Calculated properties

With MACE-MPA-0 (machine-learned potential), we obtain for ordered Mg0.5Zn0.5O (P3m1) a volume of 12.3 Å³/atom.

Calculations on CoFe (Cmmm) with PBE yield a volume of 11.4 Å³/atom. As measured, CoFe (Pm-3m) has a volume of 11.66 Å³/atom (diffraction).

With PBEsol, we obtain for Mg3Cd4SeTe6 (Cm) a volume of 32.6 Å³/atom.

Calculations on AuNiPdIn (P3m1) with PBEsol yield a volume of 15.8 Å³/atom.

Calculations on ordered ZnS0.5Te0.5 (P3m1) (under an applied pressure of 1.5 GPa) with PET-MAD-S 1.6 (machine-learned potential) yield a volume of 23.4 Å³/atom.

Calculations on HgNiO2 (R-3m) with LDA yield a volume of 11.7 Å³/atom.

Calculations on ordered Mg0.75Zn0.25O (P-3m1) (P-3m1 site ordering, fraction of unlike pairs = 50%) with PBE yield a volume of 11.5 Å³/atom.

Calculations on pseudobrookite-type MgTi2O5 (ε_biax = -1% in the (001) plane) with SevenNet-l3i5 (machine-learned potential) yield a volume of 11.6 Å³/atom. In experiments on unstrained MgTi2O5 (Cmcm), the volume is 11.37 Å³/atom (diffraction).

With PBE+D3(BJ), we obtain for InGaAl2N4 (I-42m) a volume of 11.9 Å³/atom.

With r2SCAN, we obtain for RuCo3Ni (R3m) a volume of 11.5 Å³/atom.

With PBEsol, we obtain for ordered Ge0.625Si0.375 (P3m1) a volume of 21.6 Å³/atom.

With PBEsol, we obtain for NaAgBr2 (P4/mmm) a volume of 24.0 Å³/atom.

With PET-MAD-S 1.6 (machine-learned potential), we obtain for PbCaSb4O12 (P-31m) (-1% strain applied along the [1-100] axis) a volume of 14.1 Å³/atom.

With PBEsol, we obtain for YH3O3 (P63) a volume of 8.3 Å³/atom. In experiments on YH3O3 (P63/m), the volume is 8.59 Å³/atom (diffraction).

With PET-OMAD-S (machine-learned potential), we obtain for Sn7Si5 (P3m1) (under an applied pressure of 1.5 GPa) a volume of 27.2 Å³/atom.

Calculations on BaCaAg2Si2 (Pmm2) with PBEsol yield a volume of 24.6 Å³/atom.